DFT results

ZrSSe, two-dimensional structure, both in-plane lattice constants changed by -0.8% by DFT-PBEsol → reciprocal of the direction-averaged inverse hole effective mass 0.189 m₀, E(ε) − E(0) 1.490 meV atom⁻¹, mean normal membrane stress (tension positive) -0.729 N/m
tetragonal ordered CoGe0.4Si0.6 (P4/mmm), at p = 8 GPa by DFT-PBEsol → cell length a 2.718 Å, unit cell dimension c 14.42 Å, theoretical density 8.168 g cm⁻³, mean NN distance 2.373 Å, distance from cobalt to the closest atom in its first coordination shell 2.323 Å, longest Co bond length in the first coordination shell 2.718 Å
trigonal ordered In0.5Ga0.5P (P3m1), +4.5% biaxial strain parallel to (0001) by GFN1-xTB (tight binding) (remark: without LO-TO splitting) → ω_max(Γ) 350 cm⁻¹; vs experiment: unstrained In0.5Ga0.5P (alloy, F-43m): highest zone-centre phonon 372 cm⁻¹ (infrared transmission)
double perovskite BYNO, keeping the Ba2ScNbO6 lattice by DFT (r2SCAN) → calculated E_g (direct) 3.637 eV; vs experiment: unstrained Ba2YNbO6 (Fm-3m): band gap 3.8 eV (powder, diffuse reflectance)
trigonal ordered Mg0.5Zn0.5O (P-3m1), -1.2% axial strain in the [11-20] direction by r²SCAN+D3(BJ)-ATM → calculated bandgap energy 2.65 eV; vs experiment: Mg0.5Zn0.5O (alloy): band gap 4.5 eV (film)
rhombohedral FeCu4 (R-3m) by PBE+rVV10L → magnetic moment per atom 0.51 μB/atom; vs experiment: Fe0.2Cu0.8 (alloy, fcc, Fm-3m): saturation moment per atom 0.61 μB (nanostructure, per Fe atom, extrapolated to 0 K, nanocrystalline metastable alloy, magnetization)
TaSSe (P-3m1), P-3m1 order with 10% unlike pairs by DFT (r2SCAN) (remark: doubtful: it includes the strain energy of another functional's geometry) → configurational energy (P63mc ordering taken as zero) -1.090 meV atom⁻¹
NaOH (Pbcm), +1.5% biaxial strain in the (010) plane by HSE06@PBE → calculated E_g (direct) 5.111 eV
tetragonal Mn6ZnSnC2 (P4/mmm) by DFT-PBE (remark: doubtful: it includes the strain energy of another functional's geometry) → E_form -0.01 eV per atom
monoclinic ordered Si0.5Sn0.5 (Cm), +1% biaxial strain parallel to (001) by DFT-PBEsol → longest Sn bond length in the first coordination shell 2.819 Å, out-of-plane strain normal to (001) -0.784 %
SiGe (Pmna), +4.5% shear strain between [100] and [010] by Tersoff (force field) → E(ε) − E(0) 5.384 meV atom⁻¹, shear stress τ 1.792 GPa
ScSbSe2Te, sheet, +1% biaxial strain in its plane by DFT-PBE → E(ε) − E(0) 1.355 meV atom⁻¹, mean normal membrane stress (tension positive) 0.854 N/m